Simulation summary

CsYHgF6 [P312], -1% uniaxial strain along [0001]
functional: r²SCAN
computed lowest direct band-gap energy E_dir: 4.055 eV

seifertite (SiO₂) [Pbcn, no. 60]
functional: r²SCAN
computed lowest direct band-gap energy E_dir: 6.751 eV
measured: SiO2 (P42/mnm): optical gap 8.75 eV (single crystal, 290 K, optical absorption threshold)

In₃PAsSb [C222₁, no. 20]
functional: PBE0+SOC
computed lowest direct band-gap energy E_dir: 0.973 eV

RbYS₂ [P6₃/mmc, no. 194], +0.75% biaxial strain in the (10-10) plane
functional: r²SCAN-L
computed lowest direct band-gap energy E_dir: 3.191 eV

K₂Li₄BiSb [Pmm2, no. 25], -2.25% uniaxial strain along [001]
functional: HSE06
computed lowest direct band-gap energy E_dir: 1.135 eV
energy relative to the unstrained structure: 0.575 meV/atom
uniaxial stress (tension positive): -0.298 GPa

ordered Cd₀.₃₇₅Zn₀.₆₂₅O [P3m1, no. 156]
functional: HSE03
computed lowest direct band-gap energy E_dir: 1.104 eV

InGaTe2 [P3m1], +1.2% biaxial strain in the (0001) plane
functional: HSEsol
computed lowest direct band-gap energy E_dir: 0.560 eV

Al₆As₅Sb [P3m1, no. 156], +1.5% biaxial strain in the (0001) plane
functional: HSE06
computed lowest direct band-gap energy E_dir: 1.468 eV

LaLuNb₂O₈ [Cm, no. 8], -2% biaxial strain in the (001) plane
functional: HISS
computed lowest direct band-gap energy E_dir: 5.405 eV

ordered AlP₀.₅As₀.₂₅Sb₀.₂₅ [R3m, no. 160]
functional: r²SCAN
computed lowest direct band-gap energy E_dir: 1.155 eV

Ga₂PbBr₆ [R3, no. 146], -1.5% biaxial strain in the (0001) plane
functional: GGA-PBEsol
computed lowest direct band-gap energy E_dir: 2.461 eV

SnSi3 [Cmcm]
functional: MS2
computed lowest direct band-gap energy E_dir: 0.821 eV

Sn₂OFBr [Cmme, no. 67], +1.8% shear strain between [010] and [001]
functional: DSH
computed lowest direct band-gap energy E_dir: 3.091 eV

BaCd₂F₆ [Immm, no. 71]
functional: r²SCAN+rVV10
computed lowest direct band-gap energy E_dir: 4.475 eV

LiNbO₂ [P6₃/mmc, no. 194], -3% uniaxial strain along [11-20], other dimensions held
functional: GW (G0W0@HSE06)
computed lowest direct band-gap energy E_dir: 2.606 eV

ordered In₀.₅Al₀.₅Sb₀.₇₅As₀.₂₅ [P-4m2, no. 115]
functional: r²SCAN
computed lowest direct band-gap energy E_dir: 0.721 eV